According to hybrid DFT (HSE06), the (010) face of monoclinic CoNiCu$_4$ (space group Cm) (film thickness 7.4 Å) has a total magnetic moment per atom of 0.47 Bohr magnetons per atom.
At the DFT (r2SCAN) level, the (100) face of tetragonal RuCo$_4$Ni$_2$ (space group I4mm) (film thickness 3.8 Å) shows a total magnetic moment per atom of 1.56 Bohr magnetons per atom.
According to DFT-PBEsol, the (11$\bar{2}$0) face of hexagonal Ru$_7$Co (space group P$\bar{6}$m2) (film thickness 5.4 Å) has a total magnetic moment per atom of 0.23 Bohr magnetons per atom.
At the PBEsol+SOC level, the (001) surface of NdScGe (space group I4/mmm) (7.9 Å film) shows a total magnetic moment per atom of 1.26 Bohr magnetons per atom.
According to r2SCAN+SOC, rhombohedral ZnCuSn$_2$O$_6$ (space group R3) has a total magnetic moment per atom of 0.10 Bohr magnetons per atom.
According to HISS, the (100) surface of Co2PtNi8 (space group C2/m) (12.3 Å film) (remark: doubtful: the cells may be in different spin or electronic states, so their differences needn't come from the stated change) has a total magnetic moment per atom of 1.05 Bohr magnetons per atom.
At the DFT-PBEsol level, monoclinic VFe$_2$Pd$_2$Pt$_4$ (space group Cm) (remark: doubtful) shows a total magnetic moment per atom of 0.61 Bohr magnetons per atom.
At the HSE12s level, the (001) face of scheelite-type gadolinium vanadate (film thickness 8.5 Å) shows a total magnetic moment per atom of 1.17 Bohr magnetons per atom.
At the DFT-PBEsol level, the (10$\bar{1}$0) face of hexagonal Y$_2$Co$_3$Ge (space group P6$_3$/mmc) (film thickness 9.0 Å) shows a total magnetic moment per atom of 0.20 Bohr magnetons per atom.
According to HSE03, the (110) surface of MnCo5 (space group P4/mmm) (5.2 Å film) has a total magnetic moment per atom of 2.24 Bohr magnetons per atom.
At the DFT (r2SCAN) level, the (100) surface of VCo3Ni4 (space group I4/mmm) (5.2 Å film) (remark: doubtful: the cells may be in different spin or electronic states, so their differences needn't come from the stated change) shows a total magnetic moment per atom of 1.06 Bohr magnetons per atom.
As measured, UCu2Ge2 (I4/mmm) has a saturation moment per atom of 0.348 μB (single crystal, 2 K, SQUID magnetometry). At the HSE12 level, tetragonal UCu$_2$Ge$_2$ (space group I4/mmm) shows a total magnetic moment per atom of 0.56 Bohr magnetons per atom.
At the vdW-DF-C09 level, rhombohedral Ta$_2$Co$_3$Ru (space group R$\bar{3}$m) shows a total magnetic moment per atom of 0.00 Bohr magnetons per atom.
At the DFT (r2SCAN) level, tetragonal Sr$_2$MnO$_3$F (space group P4/nmm) (remark: not the ground state) shows a total magnetic moment per atom of 0.57 Bohr magnetons per atom.
According to r2SCAN+rVV10, the (10-10) surface of MnPtF6 (space group R-3) (7.6 Å film) (remark: not the ground state) has a total magnetic moment per atom of 0.53 Bohr magnetons per atom.
At the DFT (r2SCAN) level, a (0001) film of EuHg3 (about 8 Å thick, with Y for the outermost Eu) shows a total magnetic moment per atom of 0.69 Bohr magnetons per atom.
At the DFT (r2SCAN) level, monoclinic Ni$_{10}$HgAu (space group C2/m) shows a total magnetic moment per atom of 0.55 Bohr magnetons per atom.
According to DFT (r2SCAN), hexagonal Ir$_5$Co (space group P$\bar{6}$2m) (remark: not the ground state) has a total magnetic moment per atom of 0.50 Bohr magnetons per atom.
At the HSE06+D3(BJ) level, a nanosheet of monoclinic CrTe$_2$I (space group C2/m) (2 ML) shows a total magnetic moment per atom of 0.75 Bohr magnetons per atom.
At the r2SCAN+SOC level, tetragonal MnIr$_4$ (space group I4/m) (remark: not the ground state) shows a total magnetic moment per atom of 0.68 Bohr magnetons per atom.
At the r2SCAN+rVV10 level, the (100) face of tetragonal YTiGe (space group I4/mmm) (film thickness 6.0 Å) shows a total magnetic moment per atom of 0.55 Bohr magnetons per atom.
At the DFT-PBEsol level, the (101) surface of CoNi4Cu (space group P4/mmm) (4.8 Å film) (remark: doubtful) shows a total magnetic moment per atom of 0.76 Bohr magnetons per atom.
According to hybrid DFT (HSE06), the (11$\bar{2}$0) face of trigonal MoZnInF$_6$ (space group P312) (film thickness 8.2 Å) has a total magnetic moment per atom of 0.33 Bohr magnetons per atom.
At the MVS level, the (110) surface of TiMnRuSn (space group F-43m) (8.7 Å film) (remark: doubtful) shows a total magnetic moment per atom of 0.76 Bohr magnetons per atom.